DFT results

We ran DFT-r2SCAN on BaCrSe3 [Pm-3m] (remark: not the ground state) and found that its cell volume per atom is 25.2 Å³/atom. When orthorhombic C2N2Se3 [Pnma] is calculated with r2SCAN+D3(BJ), the cell volume per atom is 21.1 Å³/atom. Experiment gives it a volume of 21.32 Å³/atom (125 K, diffraction).